V3GeTe5Se (Fmm2, #42)
functional: PET-MAD-S 1.6 (machine-learned potential)
volume: 21.0 Å³ per atom

alpha-Ti (P63/mmc), +1.5% uniaxial strain along [1-100]
functional: GGA-PBE
volume: 17.5 Å³ per atom
expt.: unstrained Ti (P63/mmc): volume 17.66 Å³/atom (diffraction)

Ge2BiSb3Te8 (Cm, #8)
functional: rev-vdW-DF2
volume: 30.5 Å³ per atom

Zn2Mg2S3Se (Pm, #6)
functional: MACE-MPA-0 (machine-learned potential)
volume: 22.6 Å³ per atom

MoZrN2 (P-6m2, #187), (10-10) in-plane biaxial strain of -2%
functional: r²SCAN
volume: 10.7 Å³ per atom

Zn8Cu5 (I-43m, #217), (001) in-plane biaxial strain of -1%
functional: PET-OMat-S (machine-learned potential)
volume: 13.3 Å³ per atom
expt.: unstrained Zn8Cu5 (I-43m): volume 13.46 Å³/atom (diffraction)

TiSnSr2O6 (P4/mmm, #123), initial space group P4/mmm
functional: rigid-ion Morse (force field)
volume: 12.8 Å³ per atom

Mo2WN3 (P-6m2, #187), (11-20) in-plane biaxial strain of +1%
functional: PET-OMat-S (machine-learned potential)
volume: 10.2 Å³ per atom